## CrO(PO4) (P4/n)
r2SCAN+rVV10 results
formation energy: -2.15 eV per atom

## orthorhombic BaGa₂O₃S (Imm2)
DFT-HSE06 results
formation energy: -2.08 eV per atom

## monoclinic Ag₂HgGeTe₂Se₂ (C2)
r2SCAN+rVV10 results
formation energy: -0.15 eV per atom

## tetragonal Ba₃Bi₂O₆ (barium bismuth oxide) (I4/mmm)
r2SCAN+rVV10 results
formation energy: -2.25 eV per atom

## orthorhombic ordered Fe₃Ga₀.₅Al₀.₅ (Cmmm)
DFT-r2SCAN results
formation energy: -0.15 eV per atom

## orthorhombic strontium bismuth tantalum oxide (Cmc2₁)
DFT-HSE06 results
formation energy: -2.42 eV per atom

## rhombohedral Mg₂Sc₃CrS₈ (magnesium scandium chromium sulfide) (R-3m)
DFT-r2SCAN results
formation energy: -1.84 eV per atom

## AgZn2InTe4 (I-42m)
DFT-r2SCAN results
formation energy: -0.46 eV per atom

## monoclinic dicalcium diborate (P2₁/c)
DFT-r2SCAN results
formation energy: -3.07 eV per atom
experimental value: formation enthalpy -2734.4 kJ/mol (298 K)

## tetragonal ThMg intermetallic (P4/nmm)
DFT-r2SCAN results
formation energy: 0.03 eV per atom

## NaVO2F2 (P2/c)
DFT-r2SCAN results
formation energy: -2.82 eV per atom

## scandium orthoaluminate perovskite
r2SCAN+rVV10 results
formation energy: -3.64 eV per atom

## rhombohedral TiBi₂H (titanium bismuth hydride) (R3m)
optB86b-vdW results
formation energy: -0.20 eV per atom

## trigonal Ge₂Te₃ (P-31m)
vdW-DF-cx results
formation energy: -0.03 eV per atom

## monoclinic Mn₃O₅(OH) (Cm)
DFT-r2SCAN results
formation energy: -1.88 eV per atom

## olivine-type MgCoSiO₄
r2SCAN+U results
formation energy: -2.61 eV per atom

## beta-niobium subnitride
OFR2 results
formation energy: -1.07 eV per atom
experimental value: formation enthalpy -255.6 kJ/mol (298.15 K, combustion bomb calorimetry)

## trigonal Li₂Ti₇Nb₆O₃₀ (lithium titanium niobium oxide) (P3)
DFT-HSE06 results
formation energy: -2.89 eV per atom

## D03 Fe₃Ni
DFT-r2SCAN results
formation energy: -0.04 eV per atom

## tetragonal Zr₄Ru intermetallic (I4/m)
DFT-r2SCAN results
formation energy: -0.27 eV per atom

## beta′-diarsenic tritelluride
r2SCAN+D4 results
formation energy: 0.01 eV per atom
experimental value: As2Te3 (C2/m): formation enthalpy -37.656 kJ/mol (298.15 K)

## gamma-YPS (P2₁/c)
DFT-r2SCAN results
formation energy: -3.50 eV per atom

## tetragonal Cu₂CdSiS₄ (I-42m)
DFT-r2SCAN results
formation energy: -0.64 eV per atom

## scheelite-type LuVO4 (I41/a)
DFT-r2SCAN results
formation energy: -3.23 eV per atom